DFT results

When Al2CuMn2Dy (Pmma) is calculated with PBE, the volume is 17.1 Å³ per atom. When SnGe3S4 (Pm) is calculated with LDA, the volume is 20.3 Å³ per atom. When Mn2BaAs2 (I4/mmm) is calculated with MACE-MPA-0 (machine-learned potential) (remark: not the ground state), the volume is 20.5 Å³ per atom. We ran PBEsol on TiZr2HfS8 (Pmm2) and found that its volume is 18.8 Å³ per atom. When Cd2SSe (Cm) (Cm site ordering, fraction of unlike pairs = 44%) is calculated with PBE, the volume is 27.9 Å³ per atom. When Au2MgSiS4 (Pmn2_1) is calculated with LDA, the volume is 20.1 Å³ per atom. We ran r2SCAN on Y2C3 (I-43d) (+2.25% biaxial strain in the (001) plane) and found that its volume is 14.5 Å³ per atom. When SiCO4 (C2) is calculated with MACE-MPA-0+D3(BJ) (machine-learned potential), the volume is 13.7 Å³ per atom. We ran PBE+U on TiSiO4 (Cmmm) and found that its volume is 9.4 Å³ per atom. When CoFe4 (Fmmm) (ε_[010] = -1%, uniaxial) is calculated with PBE, the volume is 11.4 Å³ per atom. We ran PBEsol on V2O2Te (I4_1md) (under 15 GPa pressure) and found that its volume is 12.1 Å³ per atom. When t-ZrO2 (-2.4% (001) biaxial strain) is calculated with rigid-ion Morse (force field) (remark: doubtful), the volume is 10.6 Å³ per atom. In experiments on unstrained ZrO2 (P42/nmc), the volume is 11.13 Å³/atom (diffraction). When 4H-Ge (-1.5% (0001) biaxial strain) is calculated with PET-OMAD-S (machine-learned potential), the volume is 22.3 Å³ per atom. Experimentally, unstrained Ge (Fd-3m) has a volume of 22.63 Å³/atom (diffraction). We ran WC on Al2GaAs3 (P3m1) and found that its volume is 23.3 Å³ per atom. We ran GFN1-xTB (tight binding) on Cu4ClI3 (Cm) (under 2 GPa pressure) and found that its volume is 26.5 Å³ per atom. When Cu3S2Se (P-6m2) (+2.4% uniaxial strain along [0001]) is calculated with SevenNet-l3i5 (machine-learned potential), the volume is 18.4 Å³ per atom. When 2H-SiC (P63mc) is calculated with PBE+D4, the volume is 10.3 Å³ per atom. As measured, SiC (P63mc) has a volume of 10.34 Å³/atom (diffraction). We ran PBEsol on AlInN2 (P3m1) and found that its volume is 12.9 Å³ per atom. When Al5InN6 (R32) is calculated with PBE, the volume is 10.9 Å³ per atom. When CsCl-type AuMg (-1.5% (111) biaxial strain) is calculated with PBE, the volume is 17.7 Å³ per atom. Measurements on unstrained AuMg (Pm-3m) find a volume of 17.48 Å³/atom (diffraction). When CrB-type NiB (ε_[001] = -0.75%, uniaxial) is calculated with PET-MAD-S 1.6 (machine-learned potential), the volume is 7.9 Å³ per atom. In experiments on unstrained NiB (Cmcm), the volume is 8.02 Å³/atom (diffraction). When NbTa5N6 (Cm) (under 5 GPa pressure) is calculated with PBE, the volume is 11.4 Å³ per atom. When fcc Co is calculated with PBE, the volume is 10.9 Å³ per atom. Experiment gives Co (Fm-3m) a volume of 11.13 Å³/atom (diffraction). We ran PET-OMat-S (machine-learned potential) on Co3Fe (Pmmm) and found that its volume is 11.1 Å³ per atom.